First-principles data

Experimentally, unstrained In2Te5 (C2/c) has a volume of 35.19 Å³/atom (diffraction).
Q: What does rVV10 give for In2Te5 (C2/m) (+0.75% uniaxial strain along [010])?
A: The volume is 35.6 Å³/atom.

Task: estimate the SOGGA result for orthorhombic intermetallic LuMg5Pd3Zn3 (Imm2).
Answer: formation energy -0.39 eV/atom

Q: What does DFT (PBEsol) give for CsAlSeS (Ama2) (+1% uniaxial strain along [001], other dimensions held)?
A: The computed smallest direct gap is 3.071 eV.

Task: estimate the DFT (PBEsol) result for CGeSi3 (R3m).
Answer: volume 16.2 Å³/atom

Q: What does DFT (r2SCAN) give for tetragonal calcium lanthanum niobium oxide Ca2LaNbO6 (I4/m)?
A: The formation energy is -3.22 eV/atom.

Q: What does DFT (r2SCAN) give for monoclinic CdAl2Te2Se2 (C2) (remark: doubtful)?
A: The hole mass (harmonic mean over directions) is 0.417 m_e.

Q: What does hybrid DFT (HSE06) give for tetragonal ordered Sr0.5Ca0.5W0.5Mo0.5O4 (I-4)?
A: The lowest optical phonon at the zone centre (negative if imaginary) is 88.42 cm⁻¹.

Q: What does DFT (PBEsol) give for Ta4CN (I-4m2)?
A: The bulk modulus is 237 GPa.

Q: What does DFT (r2SCAN) give for cubic Si4GeC3 (P-43m) (+1.6% (001) biaxial strain, out-of-plane dimension fixed)?
A: The lowest optical phonon at the zone centre (negative if imaginary) is 216.3 cm⁻¹.

Task: estimate the Stillinger-Weber (force field) result for 4H-zinc sulfide (uniaxial strain ∥ [0001]: +1%, transverse dimensions constant).
Answer: energy relative to the unstrained cell 0.638 meV/atom and uniaxial stress, positive in tension 1.068 GPa

Task: estimate the hybrid DFT (HSE06) result for monoclinic SnSi4C3Ge2 (Cm).
Answer: volume 14.9 Å³/atom

Task: estimate the DFT (PBEsol) result for triclinic PbHg2MgTeS3 (P1).
Answer: formation energy -0.46 eV/atom

Q: What does r2SCAN+rVV10 give for orthorhombic niobium silicide NbSi (Pnma) (remark: doubtful: it includes the strain energy of another functional's geometry)?
A: The energy relative to the Cmcm structure is 18.84 meV/atom.

Task: estimate the hybrid DFT (HSE06) result for CsTlO2 (R3m).
Answer: computed smallest direct gap 2.230 eV

Q: What does HSE03 give for tetragonal zirconium antimonide Zr2Sb (I4/mmm)?
A: The density of states within about 0.4 eV of the Fermi level is 0.578 states/eV per atom.

Q: What does MS-B86bl give for rhombohedral bismuth aluminum nitride Bi4Al3N7 (R3m)?
A: The density of states within about 0.4 eV of the Fermi level is 0.247 states/eV per atom.

Task: estimate the DFT (PBEsol) result for Bi2TlO4F (C2/m) (remark: without LO-TO splitting).
Answer: highest zone-center phonon frequency 465 cm-1

In the lab, Cs2TiCl6 (Fm-3m) shows an optical gap of 2.54 eV (film, optical absorption onset).
Task: estimate the WC result for Cs2TiCl6 (P-3m1).
Answer: computed band gap 2.22 eV

Task: estimate the r2SCAN+rVV10 result for tetragonal bismuth niobate (I41/a).
Answer: mean electron effective mass 1.00 m_e

Q: What does DFT (r2SCAN) give for orthorhombic nickel monosilicide (Pmmn)?
A: The longest distance from Si to its first shell of neighbours is 2.646 Å.

Task: estimate the MVS result for monoclinic intermetallic BaPd2Sn2 (C2/m) (+2.4% [100] uniaxial strain).
Answer: computed band gap 0.00 eV

Task: estimate the DFT (r2SCAN) result for monoclinic cesium thallium indium telluride Cs2TlInTe2 (Pm) (1/1 SL) (remark: doubtful).
Answer: hole mass (harmonic mean over directions) 0.918 m_e

Task: estimate the DFT (r2SCAN) result for monoclinic barium scandium telluride BaScTe3 (C2/m) (remark: doubtful: it relaxed to a cell whose proportions differ from the given one's by over 8%).
Answer: hole mass (harmonic mean over directions) 0.599 m_e, shear modulus (Hill average) 11.13 GPa, Young's modulus (Hill average) 28.85 GPa, Poisson's ratio (Hill average) 0.296, longitudinal speed of sound in a polycrystal 2.807 km/s and transverse speed of sound in a polycrystal 1.510 km/s

Q: What does DFT (LDA) give for tetragonal ordered NbSi0.75Ge0.25Se (I-42m)?
A: The formation energy is -0.67 eV/atom.